First-principles data

Fe3SbO4(AsO4)2 (space group P1) by r2SCAN+U → formation enthalpy -1.51 eV atom⁻¹
TlHgBr3 (space group Pnma) by r2SCAN+rVV10 → shear modulus μ 7 GPa, modulus of elasticity 19 GPa
alpha-quartz-type FePO4 (space group P3121) by hybrid DFT (HSE06) → band gap narrowing due to parallel spin alignment (HSE06) 0.11 eV, Eg (HSE06, FM) 4.08 eV
NaNbSe2 (space group P63/mmc, #194) by r2SCAN+rVV10, fully quasi-harmonic → αV/3 at 300 K (r2SCAN, full QHA) 12.6 10⁻⁶/K
Ca2H6Zn (space group Fm-3m, #225), gap: HSE06, wavelength: 589, thickness: 500 by r2SCAN with independent particles and HSE06's gap → ion-clamped dielectric constant within the independent-particle approximation (IPA) 5.34
AlF4Na (space group Cmcm, #63) by DD-r2SCANH → calculated band gap 13.67 eV
alpha-CoI2, double counting: following, kelvin: 600 by PBEsol+DMFT at 600 K → magnetic-ion share of the DOS at whichever edge of that gap has the smaller share 53 %
Li3P7 (space group R3m, #160) by hybrid DFT (HSE06) → calculated band gap 2.62 eV
IrNi2Si (space group I4/mcm, #140) by DFT (r2SCAN) → net magnetization 0.00 Bohr magnetons per atom
ScAlN2 (space group I41/amd) by HSEsol → formation enthalpy -1.71 eV atom⁻¹
ReTcTe4 (space group P-1, #2) by r2SCAN+rVV10 → net magnetization 0.00 Bohr magnetons per atom
Cu3Se2Tl (space group C2/m, #12) by hybrid DFT (HSE06) → calculated min. direct gap 0.92 eV
LiZrRhIn (space group F-43m) by DFT (r2SCAN) → atomic volume 17.0 Å3/atom
Na3OCl (space group R-3) by DFT (r2SCAN) → net magnetization 0.00 Bohr magnetons per atom
B4Li2O7 (space group C2, #5) by DFT-PBE → net magnetization 0.00 Bohr magnetons per atom
Au2MgO4Rh (space group P2/m, #10) by DFT (r2SCAN) → formation enthalpy -1.15 eV atom⁻¹
BeCl3Li (space group C2221, #20) by r2SCAN0 → atomic volume 21.4 Å3/atom
K2O10Pu3 (space group I4/mmm, #139) by DFT (r2SCAN) → formation enthalpy -2.48 eV atom⁻¹
Ni2Al2O5 (space group C2/m) by DFT (r2SCAN) → atomic volume 9.3 Å3/atom
IrTe3 (space group R-3c, #167) by DFT (r2SCAN) → net magnetization 0.00 Bohr magnetons per atom
FeTe4Zn3 (space group P-4m2, #115) by DFT (r2SCAN) → crystal density 5.56 g cm⁻³, decomposition energy (negative if stable) 45 meV/atom, atomization energy per atom 2.68 eV atom⁻¹
CuFeS2 (space group P1, #1) by DFT (r2SCAN) → atomic volume 18.0 Å3/atom; vs experiment: CuFeS2 (I-42d): volume 18.22 Å³/atom (diffraction)
Cu2Hf2NbSc (space group P4/mmm, #123) by DFT (r2SCAN) → crystal density 9.56 g cm⁻³, decomposition energy (negative if stable) 68 meV/atom, atomization energy per atom 5.26 eV atom⁻¹, electronic density of states at the Fermi level N(EF) 0.85 per eV per atom
BiO4Ra2 (space group I4/mmm, #139) by DFT (r2SCAN) → crystal density 8.92 g cm⁻³, decomposition energy (negative if stable) -12 meV/atom, atomization energy per atom 4.50 eV atom⁻¹, electronic density of states at the Fermi level N(EF) 0.11 per eV per atom